K<sub>2</sub>AgIrH<sub>6</sub> (P-3m1, #164) by DFT (PBEsol) -> volume 14.8 Å³/atom
AuS<sub>2</sub>Cl (C222<sub>1</sub>, #20) by SevenNet-0+D3(BJ) (machine-learned potential) -> volume 23.9 Å³/atom
CuRh<sub>3</sub>Al<sub>4</sub> (Im-3m, #229) by r2SCAN-L -> volume 13.3 Å³/atom
TiIr<sub>3</sub>O<sub>8</sub> (R-3, #148) by DFT (r2SCAN) -> volume 9.7 Å³/atom
LiCd<sub>2</sub>GaTe<sub>4</sub> (I-42m, #121) by AM05 -> volume 32.1 Å³/atom
Sr<sub>2</sub>Au<sub>3</sub>Si (Pmm2, #25) by DFT (r2SCAN) -> volume 24.8 Å³/atom
Sn2PbSi (I-42d) by DFT (PBEsol) -> volume 31.9 Å³/atom
CaLiAs (I4/mmm, #139) by WC -> volume 21.5 Å³/atom
Ti2Pt2GeSi (R3m) by PET-OMAD-S (machine-learned potential) -> volume 16.9 Å³/atom
iron (Fm-3m, #225), at 7.5 GPa by vdW-DF2 (remark: doubtful) -> volume 10.6 Å³/atom [observed: Fe (Fm-3m) at ambient pressure: volume = 11.58 Å³/atom (diffraction)]
LaAgTe (P4/nmm) by PET-MAD-S 1.6 (machine-learned potential) -> volume 30.1 Å³/atom
ordered Sn<sub>0.25</sub>Si<sub>0.125</sub>Ge<sub>0.625</sub> (Cm, #8), +1% biaxial strain in the (001) plane by PET-MAD-S 1.6 (machine-learned potential) -> volume 25.7 Å³/atom
Sr<sub>4</sub>Bi<sub>2</sub>O (I4/mmm, #139) by DFT (PBEsol) -> volume 30.8 Å³/atom
In2Al4P3As3 (P3m1) by HSEsol -> volume 22.9 Å³/atom
iron monosilicide (Pm-3m, #221) by MS0 -> volume 10.1 Å³/atom
CsNaCdSe2 (I-4m2) by PET-OMAD-S (machine-learned potential) -> volume 29.6 Å³/atom
RbCsAuBi (Ama2, #40) by DFT-LDA -> volume 37.8 Å³/atom
PtAgCu<sub>2</sub> (I4/mmm, #139) by DFT (PBEsol) -> volume 13.6 Å³/atom
lead metaniobate (C2/m, #12) by vdW-DF2 -> volume 15.9 Å³/atom [observed: PbNb2O6 (R3m): volume = 13.62 Å³/atom (diffraction)]
BaHgF<sub>4</sub> (P4/mmm, #123) by DFT-LDA -> volume 16.0 Å³/atom
Ca<sub>3</sub>BeN<sub>2</sub>O (P4/mmm, #123) by DFT-LDA -> volume 13.6 Å³/atom
β-silicon nitride, +1% biaxial strain in the (0001) plane by DFT (r2SCAN) -> volume 10.6 Å³/atom [observed: unstrained Si3N4 (P63/m): volume = 10.39 Å³/atom (150 K, diffraction)]
hcp lead (P6<sub>3</sub>/mmc, #194) by DFT (r2SCAN) -> volume 31.0 Å³/atom [observed: volume = 29.31 Å³/atom (diffraction)]
CrB-type niobium monoboride by rSCAN -> volume 11.5 Å³/atom [observed: volume = 11.39 Å³/atom (diffraction)]
rhombohedral barium titanate (R3m, #160) by DFT (PBEsol) -> volume 12.7 Å³/atom [observed: volume = 12.83 Å³/atom (diffraction)]
chromium disilicide (Fddd, #70), +2% biaxial strain in the (001) plane by hybrid DFT (HSE06) -> volume 11.7 Å³/atom [observed: unstrained CrSi2 (P6422): volume = 12.02 Å³/atom (diffraction)]
ordered In<sub>1.5</sub>Ga<sub>0.5</sub>NAs (Cm, #8), +0.5% biaxial strain in the (010) plane by GAM -> volume 21.6 Å³/atom
Rh2O3(II)-type gallium oxide, -1% uniaxial strain along [001] by DFT (r2SCAN) -> volume 9.3 Å³/atom [observed: unstrained Ga2O3 (C2/m): volume = 10.44 Å³/atom (273 K, diffraction)]
Sc<sub>3</sub>AuO<sub>6</sub> (P-1, #2) by DFT (PBEsol) -> volume 11.3 Å³/atom
Ti<sub>4</sub>RhCu (P4/mmm, #123) by PET-OMat-S (machine-learned potential) -> volume 15.5 Å³/atom
AlBN<sub>2</sub> (Pmc2<sub>1</sub>, #26), at 2 GPa by PET-OMat-S (machine-learned potential) -> volume 8.1 Å³/atom
La<sub>3</sub>TaO<sub>7</sub> (C222<sub>1</sub>, #20) by DFT (PBEsol) -> volume 14.9 Å³/atom